Simulation summary

Task: estimate the r2SCANh result for orthorhombic AlO2H in No. 31.
Answer: aggregate shear modulus 150 GPa, isotropic modulus of elasticity E 349 GPa, isotropic Poisson ratio ν 0.168, elastic modulus C11 446 GPa, elastic modulus C12 74.3 GPa and elastic modulus C13 107 GPa
Experimentally, it has a shear modulus of 145.2 GPa (single crystal, Brillouin scattering).